Calculated properties

Fe$_4$TeSe$_3$S$_4$ (Cm) by DFT (PBEsol) (remark: doubtful: the gap is so narrow that the bands may be inverted) => m$_h$* (harmonic average over directions) 0.672 m0
CdZnSSe (Pm), (010) face, 6.0 Å film by hybrid DFT (HSE06) => calculated direct band gap 3.075 eV; vs observed: Cd0.5Zn0.5S0.5Se0.5 (wurtzite, P63mc): band gap 2.43 eV (film, 300 K, optical transmission)